DFT results

Q: What does DFT-r2SCAN give for MgAg2Se4 (I41/a)?
A: The highest zone-centre vibration of the computed cell is 243.7 cm⁻¹.

Task: estimate the MS-B86bl result for hafnium zinc nitride (Hf₂ZnN) (R3̄m).
Answer: calculated band gap 0.00 eV

Q: What does DFT-r2SCAN give for potassium aluminum phosphide (K₃AlP₂) (Ibam)?
A: The density is 1.974 g/cm³, the mean distance to the nearest neighbour is 2.816 Å, the lattice constant a is 7.678 Å, the lattice constant b is 14.11 Å, the lattice constant c is 6.406 Å and the mean distance from the K site to its first shell of neighbours is 3.451 Å.

Task: estimate the DFT-HSE06 result for potassium copper oxide (KCu₃O₂) (P3̄m1) (fixed RbCu₃O₂ cell).
Answer: mean distance to the nearest neighbour 2.101 Å and mean distance from the K site to its 18 nearest neighbours 3.618 Å

Q: What does r²SCAN+D3(BJ) give for Pd5SnSe2 (I4/mmm) (-1.5% biaxial strain in the (001) plane)?
A: The volume is 17.6 Å³/atom.

Task: estimate the DD-RSH-CAM result for KMgAuSe2 (P2/c).
Answer: calculated smallest direct gap 4.008 eV

Task: estimate the DFT-PBEsol result for Na2LiP (P63/mmc).
Answer: lowest optical phonon at the zone centre (negative if imaginary) 104.2 cm⁻¹

Q: What does HISS give for strontium palladium manganese silicide (SrPdMnSi₂) (F222) (remark: doubtful)?
A: The volume is 19.1 Å³/atom.

Task: estimate the rev-vdW-DF2 result for calcium copper silicide (CaCuSi₃) (I4mm).
Answer: density of states within about 0.2 eV of the Fermi level 0.203 states/eV per atom

Task: estimate the r²SCAN+D3(BJ) result for LuBrI₂ (P2₁/m) (biaxial ε∥ = +0.75%, (010) plane).
Answer: longest distance from I to its first shell of neighbours 3.027 Å and strain normal to the (010) plane -0.143 %

Q: What does SevenNet-l3i5 (machine-learned potential) give for scandium zinc oxide (Sc₃ZnO) (Pm3̄m)?
A: The longitudinal speed of sound in a polycrystal is 5.638 km/s, the transverse speed of sound in a polycrystal is 2.944 km/s and the elastic Debye temperature is 382.5 K.

Task: estimate the SevenNet-0+D3(BJ) (machine-learned potential) result for BaHfN₂O₈ (C2/m).
Answer: volume 13.4 Å³/atom

Q: What does HSE12 give for hexagonal diamond elemental silicon (P6₃/mmc)?
A: The calculated smallest direct gap is 2.032 eV.
In experiments on Si (Fd-3m), the smallest direct gap is 3.4 eV (300 K).

Task: estimate the DFT-HSE06 result for Ca2AgIn (Fm-3m).
Answer: volume 27.5 Å³/atom

Q: What does DFT-HSE06 give for the Li-Ag-In compound Li₂AgIn (F4̄3m)?
A: The volume is 17.8 Å³/atom.
Experimentally, Li2AgIn (F-43m) has a volume of 17.74 Å³/atom (diffraction).

Q: What does DFT-r2SCAN give for In4NAs2P (R3m)?
A: The formation energy is -0.14 eV/atom.

Task: estimate the vdW-DF-cx result for HfFeGa5 (P4/mmm).
Answer: formation energy -0.36 eV/atom

Q: What does DFT-HSE06 give for Rb₂LiAgThO₄ (Cm) (remark: without LO-TO splitting)?
A: The highest zone-center phonon is 616 cm-1.

Task: estimate the DFT-r2SCAN result for Sr₂Mn₂OTe₂F₂ (I4/mmm) (uniaxially strained by -1.5% along [110]).
Answer: lowest optical phonon at the zone centre (negative if imaginary) 69.26 cm⁻¹

Q: What does DFT-PBEsol give for silver indium antimonide (AgIn₂Sb) (Cm)?
A: The density of states within about 0.2 eV of the Fermi level is 0.440 states/eV per atom, the Drude plasma energy (mean over directions) is 7.750 eV and the resistivity times mean free path, ρλ (mean over directions) is 9.784 10⁻¹⁶ Ω m².

Task: estimate the PET-OMat-S (machine-learned potential) result for Pb₄SSe₂Te (P2/m) (biaxial ε∥ = +1.6%, (001) plane).
Answer: energy relative to the unstrained cell 2.630 meV/atom and mean in-plane stress, positive in tension 0.851 GPa

Q: What does DFT-r2SCAN give for magnesium bismuth fluoride (MgBi₂F₈) (C2/m)?
A: The hole mass (harmonic mean over directions) is 1.831 m_e.

Task: estimate the DFT-HSE06 result for dinickel orthosilicate spinel (biaxial ε∥ = +1.5%, (111) plane).
Answer: magnetic moment 0.57 μB/atom

Task: estimate the HSE12 result for the Fe-Co compound FeCo (Amm2) (remark: doubtful: it relaxed to a cell whose proportions differ from the given one's by over 8%).
Answer: volume 12.8 Å³/atom
When FeCo (Pm-3m) is measured, the volume is 11.66 Å³/atom (diffraction).